First-principles data

Compound  Space group  System  Functional  Result  expt.
marcasite-type FeSe2  Pnnm  -2.4% biaxial strain in the (100) plane  GGA-PBEsol  lattice parameter a 4.803 Å; lattice parameter b 5.558 Å; cell parameter along the c axis 3.464 Å; calculated density 7.680 g/cm3; mean NN distance 2.294 Å; min. Fe–1NN distance 2.294 Å  FeSe2 (Pnnm): a = 4.801, b = 5.787, c = 3.586 Å (single crystal, on the paper's own axes); unstrained FeSe2 (ferroselite, Pnnm): density 7.07 g/cm³ (calculated from unit cell, X-ray density)
LiF  Fm-3m  -1% biaxial strain in the (111) plane  GGA-PBEsol  lattice parameter a 3.982 Å; calculated density 2.729 g/cm3; mean NN distance 1.991 Å; min. F–1NN distance 1.991 Å; longest F bond length in the first coordination shell 1.991 Å; out-of-plane strain ε_⊥ for the (111) orientation 0.424 %  unstrained LiF (Fm-3m): density 2.6406 g/cm³ (293 K); unstrained LiF (NaCl structure, Fm-3m): a = 4.027 Å (299 K)
2H-stannic sulfide  P-3m1  -2.25% uniaxial strain along [1-100]  PBE+D3(BJ)  lattice parameter a 3.612 Å; cell parameter along the c axis 5.836 Å; calculated density 4.541 g/cm3; mean NN distance 2.555 Å; min. Sn–1NN distance 2.555 Å; longest Sn bond length in the first coordination shell 2.585 Å  unstrained SnS2 (P-3m1): a = 3.651, c = 5.904 Å (single crystal, vapor transport, 750-700 C, X-ray diffraction), density 4.5 g/cm³ (288 to 298 K)
CdTi2  I4/mmm  -  GGA-PBEsol  lattice parameter a 2.817 Å; cell parameter along the c axis 13.32 Å; calculated density 6.541 g/cm3; mean NN distance 2.799 Å  a = 2.865 Å (C11b)
bcc elemental sodium  -  -  GGA-PBEsol  lattice parameter a 4.174 Å; calculated density 1.050 g/cm3; mean NN distance 3.615 Å  a = 4.29 Å (cubic), density 0.98 g/cm³ (288 to 293 K)
Ga3P2As  I-4m2  -  GGA-PBEsol  lattice parameter a 3.897 Å; cell parameter along the c axis 16.52 Å; calculated density 4.582 g/cm3; mean NN distance 2.376 Å  -
antiperovskite La3InN  Pm-3m  -  GGA-PBEsol  lattice parameter a 5.064 Å; calculated density 6.975 g/cm3; mean NN distance 2.742 Å; mean In–neighbor distance (12 nearest neighbors) 3.581 Å  a = 5.128 Å, density 6.821 g/cm³ (cubic, calculated from X-ray lattice parameter)
T2-MgAl2C2  P-3m1  at 8 GPa  GGA-PBEsol  lattice parameter a 3.329 Å; cell parameter along the c axis 5.626 Å; calculated density 3.145 g/cm3; mean NN distance 2.070 Å; min. Mg–1NN distance 2.434 Å; longest Mg bond length in the first coordination shell 2.748 Å  MgAl2C2 (P-3m1) at ambient pressure: a = 3.377, c = 5.817 Å (298 K, diffraction)
D022 niobium trialuminide  I4/mmm  -  GGA-PBEsol  lattice parameter a 3.823 Å; cell parameter along the c axis 8.569 Å; calculated density 4.609 g/cm3; mean NN distance 2.704 Å; min. Al–1NN distance 2.704 Å; longest Al bond length in the first coordination shell 2.871 Å  a = 3.848, c = 8.615 Å (tetragonal); NbAl3 (DO22, I4/mmm): density 4.5 g/cm³ (approximate)
defect chalcopyrite CdGa2S4  I-4  at 1.5 GPa  GGA-PBEsol  lattice parameter a 5.449 Å; cell parameter along the c axis 10.09 Å; calculated density 4.213 g/cm3; mean NN distance 2.307 Å; min. Ga–1NN distance 2.273 Å; longest Ga bond length in the first coordination shell 2.277 Å  CdGa2S4 (defect chalcopyrite, I-4) at ambient pressure: density 4.03 g/cm³; CdGa2S4 (thiogallate, I-4) at ambient pressure: a = 5.577, c = 10.08 Å
zinc-blende GaP  F-43m  at 2 GPa  GGA-PBEsol  lattice parameter a 5.395 Å; calculated density 4.259 g/cm3; mean NN distance 2.336 Å; min. P–1NN distance 2.336 Å; longest P bond length in the first coordination shell 2.336 Å; volumetric change -2.196 %  GaP (F-43m) at ambient pressure: density 4.14 g/cm³; GaP (zincblende, F-43m) at ambient pressure: a = 5.447 Å (300 K)
zircon-type LuVO4  I41/amd  -  GGA-PBEsol  lattice parameter a 7.018 Å; cell parameter along the c axis 6.187 Å; calculated density 6.320 g/cm3; mean NN distance 1.798 Å; min. V–1NN distance 1.709 Å; longest V bond length in the first coordination shell 1.709 Å  a = 7.025, c = 6.235 Å (powder), density 6.23 g/cm³ (zircon type)
CsCl-type rhodium aluminide  -  -1.5% uniaxial strain along [111]  GGA-PBEsol  lattice parameter a 2.965 Å; calculated density 8.276 g/cm3; mean NN distance 2.535 Å; min. Rh–1NN distance 2.535 Å; longest Rh bond length in the first coordination shell 2.579 Å; average transverse strain 0.393 %  unstrained RhAl (B2, Pm-3m): a = 2.981 Å; unstrained RhAl (Pm-3m): density 8.1 g/cm³ (X-ray)
AlGaN2  P3m1  +1% biaxial strain in the (0001) plane  GGA-PBEsol  lattice parameter a 3.178 Å; cell parameter along the c axis 5.070 Å; calculated density 4.672 g/cm3; mean NN distance 1.916 Å; min. Ga–1NN distance 1.944 Å; longest Ga bond length in the first coordination shell 1.963 Å  -
hcp yttrium  -  at 2 GPa  GGA-PBEsol  lattice parameter a 3.534 Å; cell parameter along the c axis 5.523 Å; calculated density 4.942 g/cm3; mean NN distance 3.434 Å; min. Y–1NN distance 3.434 Å; longest Y bond length in the first coordination shell 3.534 Å  Y (P63/mmc) at ambient pressure: a = 3.647, c = 5.731 Å, density 4469 kg/m³, or 4.469 g/cm³ (293 K)
GaSrSiH  P3m1  -1% biaxial strain in the (0001) plane  GGA-PBEsol  lattice parameter a 4.108 Å; cell parameter along the c axis 4.878 Å; calculated density 4.343 g/cm3; min. Sr–1NN distance 2.411 Å; longest Sr bond length in the first coordination shell 2.411 Å; out-of-plane strain ε_⊥ for the (0001) orientation 0.771 %  unstrained GaSrSiH (P3m1): a = 4.188, c = 5.003 Å (diffraction)